DFT results

formula & symmetry & system & method & remark & result & lab value \\
\hline
Mn3B4 & Immm & at 8 GPa & v2-sregTM & - & magnetic moment per atom 0.84 μ_B/atom & - \\
In4Se3 & R-3m & - & PET-OMAD-S (machine-learned potential) & - & bulk elastic modulus 50 GPa & - \\
Sb1 Ta5 & P2/m, No. 10 & - & SevenNet-l3i5 (machine-learned potential) & doubtful: it relaxed to a cell whose proportions differ from the given one's by over 8% & wavenumber of the lowest-lying optical phonon at the Brillouin zone centre (negative if imaginary) 39.40 cm⁻¹ & - \\
Al1 Cu6 La2 & P$\bar{3}$m1, No. 164 & - & SCAN & - & density of states within about 0.2 eV of the Fermi energy 0.521 states/eV per atom & - \\
Ga2 Pt2 Zn1 & P$\bar{3}$m1, No. 164 & - & HSE06 & - & E$_{f}$ -0.72 eV atom⁻¹ & - \\
Ge3 Y4 & I$\bar{4}$3d, No. 220 & at 1.5 GPa & r2SCAN & - & reflectivity at 589 nm 47.17 %; RI at 589 nm 3.122; k at 589 nm 2.578; RI at 193 nm 1.744; k at 193 nm 2.229 & - \\
Mo3 S4 Te4 W1 & P$\bar{6}$m2, No. 187 & - & LDA & doubtful: it includes the strain energy of another functional's geometry & E$_{f}$ -0.61 eV atom⁻¹ & - \\
O3 Pb1 Sn1 & R$\bar{3}$, No. 148 & - & rev-vdW-DF2 & - & atomic volume 16.4 A^3/atom & O3 Pb1 Sn1 (Fd-3m): volume = 15.39 Å³/atom (diffraction) \\
Lu3NbO7 & Cmcm & on the lattice of La3NbO7 & PBEsol & - & orientationally averaged effective hole mass (harmonic average) 1.812 mₑ & - \\
As3 Sb1 Se2 Te4 & Pm, No. 6 & - & Hartree-Fock & - & E$_{onset}$ (α = 10 μm⁻¹) 4.904 eV; reflectivity at 589 nm 33.22 %; RI at 589 nm 3.721; RI at 193 nm 5.631; k at 193 nm 5.325 & - \\
CdSrCrSnO6 & F-43m & - & r2SCAN & - & magnetic moment per atom 0.20 μ_B/atom & - \\
FeCl2F6 & R-3 & - & r2SCAN+D3(BJ) & - & atomic volume 14.7 A^3/atom & - \\